Computed values

Experiment gives SrPdSn3 (I4mm) a volume of 25.77 Å³/atom (diffraction). According to r²SCAN+rVV10, tetragonal SrPdSn3 (space group No. 107) has an atomic volume of 25.9 Å3/atom. Experiment gives GeF4 (I-43m) at ambient pressure a volume of 16.50 Å³/atom (diffraction). According to HSE06+D3, cubic germanium tetrafluoride (space group No. 217) (6 GPa) has an atomic volume of 12.5 Å3/atom. According to SevenNet-l3i5+D3(BJ) (machine-learned potential), rhombohedral ordered Zn0.5Hg0.5PbO3 (space group No. 146) has an atomic volume of 13.6 Å3/atom. Measurements on H4NF (P63mc) find a volume of 10.17 Å³/atom (diffraction). At the SevenNet-0+D3(BJ) (machine-learned potential) level, H4NF-III shows an atomic volume of 5.4 Å3/atom. At the r2SCAN level, CoPt3Al4 (space group R3) (at 3 GPa) shows an atomic volume of 13.7 Å3/atom. At the r²SCAN+D3(BJ) level, W3MoS3Se5 (space group P3m1) shows an atomic volume of 19.5 Å3/atom. At the PBEsol level, NbP2 (space group C2/m) shows an atomic volume of 15.6 Å3/atom. According to MACE-MPA-0 (machine-learned potential), monoclinic La6As2SbBiP2 (space group No. 12) has an atomic volume of 31.2 Å3/atom. According to PBEsol, monoclinic ordered Ge0.8Sn0.2 (space group No. 12) has an atomic volume of 25.1 Å3/atom. Experimentally, SiS2 (I-42d) has a volume of 21.34 Å³/atom (diffraction). According to PBEsol, orthorhombic silicon disulfide (space group No. 58) has an atomic volume of 16.6 Å3/atom. According to PBEsol, trigonal ordered LaPtSb0.5P0.5 (space group No. 156) has an atomic volume of 22.7 Å3/atom. According to r2SCAN, cubic BaPt4Cd (space group No. 216) ((001) biaxial strain, ε = -2%) has an atomic volume of 19.2 Å3/atom. At the r²SCAN+SOC level, rhombohedral Li2TlAsI6 (space group No. 148) (+2% uniaxial deformation along [0001]) shows an atomic volume of 38.4 Å3/atom. According to rSCAN, rocksalt aluminum phosphide has an atomic volume of 16.0 Å3/atom. At the r2SCAN level, Ba2LaSbO6 (space group R-3) shows an atomic volume of 16.1 Å3/atom. At the PET-OMAD-S (machine-learned potential) level, tetragonal LuScIn (space group No. 129) shows an atomic volume of 25.3 Å3/atom.